Simulation summary

Q: What does rVV10 give for black P (-1.5% [100] uniaxial strain) (remark: without LO-TO splitting)?
A: The top zone-centre optical mode is 461 1/cm.
Experiment gives unstrained P (orthorhombic A17 black phosphorus, Cmce) a highest zone-centre phonon of 467 cm⁻¹ (Raman).

Q: What does DFT (PBEsol) give for Ag3 Al1 Ga2 O6 [No. 12] (remark: without LO-TO splitting)?
A: The top zone-centre optical mode is 561 1/cm.

Task: estimate the DFT-LDA result for AgCu2Al [P4/mmm] (remark: doubtful: it relaxed to a cell whose proportions differ from the given one's by over 8%; without LO-TO splitting).
Answer: top zone-centre optical mode 281 1/cm

Q: What does DFT-LDA give for Br2 H5 N1 [No. 44] (remark: without LO-TO splitting)?
A: The top zone-centre optical mode is 3125 1/cm.

Q: What does r2SCAN meta-GGA give for LiTaF6 [C2/m] (on the lattice of LiVF6) (remark: without LO-TO splitting)?
A: The top zone-centre optical mode is 723 1/cm.

Task: estimate the PET-OMAD-S (machine-learned potential) result for Al1 As5 In4 [No. 160] (remark: without LO-TO splitting).
Answer: top zone-centre optical mode 347 1/cm

Q: What does Stillinger-Weber (force field) give for HgZn2SeTe2 [P3m1] (remark: without LO-TO splitting)?
A: The top zone-centre optical mode is 304 1/cm.

Q: What does DFT (PBEsol) give for Ge1 Ni1 [No. 129] ((110) biaxial strain, ε = -3%) (remark: without LO-TO splitting)?
A: The top zone-centre optical mode is 335 1/cm.

Task: estimate the r2SCAN meta-GGA result for C4 Ta1 V3 [No. 221] (remark: without LO-TO splitting).
Answer: top zone-centre optical mode 746 1/cm

Q: What does r2SCAN meta-GGA give for Mg1 Te5 Zn4 [No. 119] (remark: without LO-TO splitting)?
A: The top zone-centre optical mode is 297 1/cm.

Task: estimate the r2SCAN+D3(BJ) result for Hf1 Pt2 S5 Se1 [No. 156] (remark: without LO-TO splitting).
Answer: top zone-centre optical mode 344 1/cm

Q: What does DFT (PBEsol) give for P2 Se1 Sn2 Te1 [No. 44] (remark: without LO-TO splitting)?
A: The top zone-centre optical mode is 491 1/cm.

Task: estimate the r2SCAN meta-GGA result for Ca5VO6 [C2/m] (+2% uniaxial strain along [010], other dimensions held) (remark: not the ground state; without LO-TO splitting).
Answer: top zone-centre optical mode 481 1/cm

Q: What does rev-vdW-DF2 give for rhombohedral Bi2Te3 [R-3m] (-3% uniaxial strain along [11-20]) (remark: without LO-TO splitting)?
A: The top zone-centre optical mode is 141 1/cm.
In experiments on unstrained Bi2Te3 (rhombohedral, R-3m), the highest zone-centre phonon is 133 cm⁻¹ (300 K, Raman).

Q: What does r2SCAN+D3(BJ) give for Ca1 O6 Te1 Zn2 [No. 146] (remark: without LO-TO splitting)?
A: The top zone-centre optical mode is 725 1/cm.

Task: estimate the HSEsol result for YPt3P [P4mm] (-3% biaxial strain in the (001) plane) (remark: without LO-TO splitting).
Answer: top zone-centre optical mode 473 1/cm